Computed values

When neptunium tetrachloride (I41/amd) is calculated with r2SCAN meta-GGA, the site magnetic moment (max.) is 2.88 Bohr magnetons, the saturation magnetisation μ_0M_s is 0.27 T and the energy change from FM to the most stable non-FM ordering is 1 meV per magnetic atom. When collinsite (Ca2Mg(PO4)2·2H2O) is calculated with r2SCAN+rVV10, the net magnetic moment μ is 0.00 Bohr magnetons per atom. We ran GGA-PBE on V3Ir5 (Cmmm) and found that its B0 is 292 GPa. When NaLaCrRuO6 (P21) is calculated with r2SCAN+U, the ρ is 5.96 g/cm^3 and the E_hull (compound itself excluded from the hull) is 2 meV atom⁻¹. When lithium aluminum disulfide (I-42d) is calculated with r2SCANh, the calculated minimum direct band gap is 4.42 eV, the ρ is 2.02 g/cm^3 and the E_hull (compound itself excluded from the hull) is 54 meV atom⁻¹. When potassium hydride (Fm-3m) is calculated with diffusion Monte Carlo on cohesion (with LDA's fixed nodes, against r2SCAN), the cohesive energy correction ΔE_coh from diffusion quantum Monte Carlo is 0.04 eV atom⁻¹. We ran the learned potential PET-OMATPES, at its own relaxed structure and not DFT's on cobalt antimony sulfide (Pnma) and found that its volume after relaxation with a machine learning potential is 19.44 Å^3/atom, its MLIP formation energy (MLIP-relaxed structures) is -0.184 eV atom⁻¹ and its ML-potential decomposition energy (negative if stable, all structures relaxed with the same potential) is 200 meV atom⁻¹. In the lab, CoSbS (Pmn21) shows a volume of 17.15 Å³/atom (diffraction). We ran r2SCAN meta-GGA on lithium rhodate(IV) (C2/m) and found that its current spin polarization P (maximized over direction) is 0.0 %, its max. AM spin splitting is 0.00 eV and its avg. altermagnetic splitting ΔE_avg is 0.000 eV. We ran HSE06 hybrid DFT on CaCeF6 (Fm-3m) and found that its calculated electronic band gap is 5.54 eV. When BiAu3S3 (P63) is calculated with r2SCAN+D4, the net magnetic moment μ is 0.00 Bohr magnetons per atom. We ran r2SCAN meta-GGA on K4Sc5S10 (C2/m) and found that its ρ is 2.56 g/cm^3, its cohesive energy (E_coh) is 4.76 eV atom⁻¹ and its DOS at the Fermi level is 0.25 per eV per atom. When Cs2SrI6 (P4/mnc) is calculated with GGA-PBE, the volume is 62.8 Å^3/atom. We ran r2SCAN+U on NiFe2OF6 (Cc) and found that its ρ is 4.35 g/cm^3 and its E_hull (compound itself excluded from the hull) is 119 meV atom⁻¹. We ran r2SCAN meta-GGA on Re2C (P63/mmc) and found that its ρ is 18.48 g/cm^3, its cohesive energy (E_coh) is 7.65 eV atom⁻¹ and its DOS at the Fermi level is 0.24 per eV per atom. When CsMnHfAsS2 (Cmcm) is calculated with r2SCAN+rVV10, the volume is 25.5 Å^3/atom. When La4Co3O10 (I4/mmm) is calculated with r2SCAN meta-GGA (remark: the magnetic order is undecided), the net magnetic moment μ is 0.00 Bohr magnetons per atom.